{"formula": "BeZnO2", "sg": "I-42d, No. 122", "case": "V_Zn^{×}, 32 atoms/cell", "xc": "HSE06@PBE", "calculated largest energy gap near the Fermi level [eV]": 2.240, "calculated E_gap (HOMO-LUMO) [eV]": 1.620, "total magnetization of the cell [μB]": 2, "max. atomic spin moment m_s [μB]": 0.276}
{"formula": "TiO2-II", "sg": "Pbcn", "case": "V substituting for Ti, 1 in 8", "xc": "HSEsol", "remark": "doubtful", "calculated largest energy gap near the Fermi level [eV]": 2.854, "experiment": "TiO2 (Pbcn): band gap 3.18 eV (powder, nanostructure, valence-loss EELS and UV-VIS diffuse reflectance)"}
{"formula": "B4 zinc(II) oxide", "case": "N_O, 12.5% N doping", "xc": "HSE03", "calculated largest energy gap near the Fermi level [eV]": 1.093, "calculated E_gap (HOMO-LUMO) [eV]": 0.000, "max. atomic spin moment m_s [μB]": 0.470, "experiment": "undoped ZnO (P63mc): band gap 3.44 eV (0 K, direct)"}
{"formula": "GeSi2C3", "sg": "P3m1, No. 156", "case": "V_C^{×} (next to 3 Ge and 1 Si), 24 atoms/cell", "xc": "GFN1-xTB (tight binding)", "calculated largest energy gap near the Fermi level [eV]": 0.404, "calculated E_gap (HOMO-LUMO) [eV]": 0.000}
{"formula": "GeSi2N4", "sg": "I-42d", "case": "neutral Si vacancy, 28-atom cell", "xc": "DFT-r2SCAN", "calculated largest energy gap near the Fermi level [eV]": 2.186, "calculated E_gap (HOMO-LUMO) [eV]": 0.576}
{"formula": "3C-germanium carbide", "case": "N_C, 1 out of 16", "xc": "PBE+D3", "calculated largest energy gap near the Fermi level [eV]": 1.295, "calculated E_gap (HOMO-LUMO) [eV]": 0.000}
{"formula": "CuPt-ordered Ga0.5Al0.5As", "xc": "DFT (LDA)", "calculated largest energy gap near the Fermi level [eV]": 0.852, "calculated E_gap (HOMO-LUMO) [eV]": 0.852}
{"formula": "MgInAlO4", "sg": "R3m, No. 160", "xc": "PBE+D3", "calculated largest energy gap near the Fermi level [eV]": 2.653, "calculated E_gap (HOMO-LUMO) [eV]": 2.653}